Calculated properties

| formula | symmetry | system | method | volume per atom [A^3/atom] | experiment |
|---|---|---|---|---|---|
| tetragonal In<sub>2</sub>Al<sub>2</sub>AsBi<sub>3</sub> | P-4m2, No. 115 | - | DFT (LDA) | 31.1 | - |
| Al2PAs | P3m1 | +2.4% biaxial strain in the (0001) plane | PET-OMAD-S (machine-learned potential) | 22.4 | - |
| monoclinic Ag<sub>2</sub>In<sub>2</sub>Se<sub>3</sub>S | Pm, No. 6 | - | hybrid DFT (HSE06) | 27.8 | - |
| rhombohedral CdGaAsS | R3m, No. 160 | -1% biaxial strain in the (0001) plane | DFT (LDA) | 22.7 | - |
| trigonal Mn<sub>6</sub>N | P-31m, No. 162 | - | r²SCAN-L | 10.0 | - |
| tetragonal ScTaGa | P4/nmm, No. 129 | - | DFT (r2SCAN) | 19.4 | - |
| 2H-tungsten(IV) selenide | - | at 4.5 GPa | DFT (LDA) | 18.2 | WSe2 (P63/mmc) at ambient pressure: volume 20.15 Å³/atom (diffraction) |
| AuInTe2 | P1 | - | r²SCAN-L | 32.9 | - |